First-principles data

At the DFT (PBEsol) level, wurtzite indium monophosphide ([0001] axis strained uniaxially by +1.5%) (remark: without LO-TO splitting) shows a top optical phonon of 322 cm-1. As measured, unstrained InP (zinc blende, F-43m) has a highest zone-centre phonon of 305 cm⁻¹ (single crystal, 300 K, Raman scattering).

According to DFT (PBE), wurtzite cadmium monosulfide (P6_3mc) has an elastic constant C33 of 87.25 GPa and an elastic constant C44 of 15.22 GPa. In the lab, it shows a C33 of 93.6 GPa and a C44 of 14.3 GPa (hexagonal, single crystal).

At the DFT (PBE) level, RhCo (P-6m2) (remark: without LO-TO splitting) shows a top optical phonon of 260 cm-1.

According to PBE+D3(BJ), ordered AlAs0.25Sb0.75 (I-42m) (under biaxial strain of +1.2% in the (001) plane) has a theoretical band gap of 1.0 eV.

At the DFT-LDA level, ZrWSe3Te (P3m1) shows a density of states within about 0.2 eV of the Fermi level of 0.522 states/eV per atom.

According to DFT (PBE), 14H-carborundum (under biaxial strain of -1.5% in the (10-10) plane) has a theoretical smallest direct gap of 2.849 eV. Experimentally, unstrained SiC (3C, F-43m) has a smallest direct gap of 6.0 eV (298 K).

According to DFT (PBEsol), SrAl2HfO6 (P4/mmm) has a hole mass (harmonic mean over directions) of 0.819 m_e.

At the DFT (PBEsol) level, CuMg4As3 (P-6m2) shows an energy of formation of -0.2 eV/atom.